## AgNiRhCl₆ [#162]
vdW-DF-cx results
maximum spin magnetic moment on a single atom: 1.419 μ_B

## TiVSn₂S₈ [#10], +1% biaxial strain in the (001) plane
HSE06+D3(BJ) results
maximum spin magnetic moment on a single atom: 1.063 μ_B

## InFeGaF₆ [#5], spins 90° spiral
HSE06 results
maximum spin magnetic moment on a single atom: 3.493 μ_B
energy difference E − E(ferromagnetic start): -0.054 meV per Fe atom

## BaTi₂InO₆ [#8], on the lattice of BaTi2AlO6
HSE06 results
maximum spin magnetic moment on a single atom: 0.854 μ_B

## Y3Ni2MnAl3 [P-62m], spins parallel
GAM results
maximum spin magnetic moment on a single atom: 3.373 μ_B

## TiNiCl₆ [#162]
HLE16 results
maximum spin magnetic moment on a single atom: 1.332 μ_B

## Sr2Cu2CoO2S2 [I4/mmm]
HSE06 results
maximum spin magnetic moment on a single atom: 2.427 μ_B
experiment: ordered moment 3.81 μB (for Co, powder neutron diffraction)

## MgLa2VO6 [R-3]
LAK results
maximum spin magnetic moment on a single atom: 0.949 μ_B

## Fe-langasite Sr₃Fe₃Si₂SbO₁₄, spins 120° order
r2SCAN results
maximum spin magnetic moment on a single atom: 3.727 μ_B
energy difference E − E(ferromagnetic start): -27.06 meV per Fe atom
experiment: Sr3Fe3Si2SbO14 (P321): ordered moment 4.31 μB (for Fe, 1.8 K, neutron powder diffraction)

## lead manganese tungstate (Pb₂MnWO₆) [#12], spins up-up-down
HSE06 results
maximum spin magnetic moment on a single atom: 4.546 μ_B
energy difference ΔE with respect to the FM-initialised solution: -6.889 meV per Mn atom

## CrHfF6 [I4/mmm], spins alternating (110) planes
PBEsol+U results
maximum spin magnetic moment on a single atom: 3.742 μ_B

## chromium thiochloride (CrSCl) [#156], at 4 GPa
HSE06 results
maximum spin magnetic moment on a single atom: 2.812 μ_B

## H₂NiO₂ [#12]
LDA results
maximum spin magnetic moment on a single atom: 1.528 μ_B
experiment: H2NiO2 (beta, brucite type, P-3m1): ordered moment 2 μB (powder, for Ni, neutron diffraction)

## Cr₃Rh₁₃ [#38], at 16 GPa
r2SCAN results
remark: doubtful
maximum spin magnetic moment on a single atom: 2.489 μ_B

## CoPt₃ [#221], +0.75% uniaxial strain along [110]
BEEF-vdW results
maximum spin magnetic moment on a single atom: 2.044 μ_B
uniaxial stress σ (positive in tension): 1.659 GPa
experiment: unstrained CoPt3 (Cu3Au type, Pm-3m): ordered moment 1.64 μB (for Co, atomically ordered)

## Lu₄Sc₂RhO₁₂ [#1]
r2SCAN results
maximum spin magnetic moment on a single atom: 1.352 μ_B

## K₂MnGeF₆ [#148], -2% biaxial strain in the (0001) plane
WC results
maximum spin magnetic moment on a single atom: 4.542 μ_B

## terbium oxide selenide (Tb₂O₂Se) [#139]
LDA results
maximum spin magnetic moment on a single atom: 5.864 μ_B
experiment: Tb2O2Se (P-3m1): ordered moment 6.5 μB (for Tb, 1.5 K)

## C₁₀H₁₄FeN₄O₁₂ [#2], at 2 GPa
PBEsol+SOC results
maximum spin magnetic moment on a single atom: 3.665 μ_B
largest magnitude of the atomic orbital moment μL: 0.095 μ_B

## MnBi₂O₆ [#162]
HSE06 results
maximum spin magnetic moment on a single atom: 3.239 μ_B

## neptunium monobismuthide (NpBi) [#225]
HSE06 results
maximum spin magnetic moment on a single atom: 3.725 μ_B
experiment: ordered moment 2.42 μB (for Np)

## half-Heusler ErNiBi [#216]
LDA+U results
maximum spin magnetic moment on a single atom: 2.971 μ_B

## SrCaNi2O4 [I4/mmm]
HSE06 results
maximum spin magnetic moment on a single atom: 0.001 μ_B

## YTiF₆ [#225], -0.5% biaxial strain in the (110) plane
r2SCAN results
maximum spin magnetic moment on a single atom: 0.900 μ_B

## C10H24Cu2N4O8 [P-1], at 2 GPa
TPSS results
remark: not the ground state
maximum spin magnetic moment on a single atom: 0.000 μ_B

## ReTe₂Cl₁₂ [#2], -2.4% uniaxial strain along [001]
HSE06 results
maximum spin magnetic moment on a single atom: 2.549 μ_B

## YUO₄ [#123], +0.8% biaxial strain in the (001) plane
HSE06 results
maximum spin magnetic moment on a single atom: 0.988 μ_B

## iridium(IV) fluoride (IrF₄) [#43]
PBEsol results
remark: doubtful: differences from other cells or methods may come from unequal k-meshes, smearings or other settings
maximum spin magnetic moment on a single atom: 0.440 μ_B

## GdOH [#166], +3% biaxial strain in the (0001) plane
WC results
maximum spin magnetic moment on a single atom: 6.888 μ_B

## FePd₃B₄ [#25], spins parallel
MS-B86bl results
maximum spin magnetic moment on a single atom: 1.823 μ_B

## YCr₂AlO₆ [#146], R3 order with 50% unlike pairs
HSEsol results
remark: not the ground state
maximum spin magnetic moment on a single atom: 2.628 μ_B

## BaMnOsO₆ [#149]
r2SCAN-L results
maximum spin magnetic moment on a single atom: 2.709 μ_B